Benchmark for C6H2F4 (P21/c)

Volume
- expt.: 11.81 Å³/atom (173 K, diffraction)
- calculated, HSE06+D3(BJ): 11.73 Å³/atom
- calculated, r2SCAN+rVV10: 10.56 Å³/atom
- calculated, r2SCAN+D4: 10.93 Å³/atom
- calculated, PET-MAD-S 1.6+D3(BJ) (machine-learned potential): 11.03 Å³/atom
- calculated, vdW-DF2: 11.44 Å³/atom
- calculated, DFT (LDA): 9.781 Å³/atom
- calculated, vdW-DF3-opt2: 10.8 Å³/atom
- calculated, r2SCAN+D3(BJ): 10.89 Å³/atom
- calculated, rVV10: 10.9 Å³/atom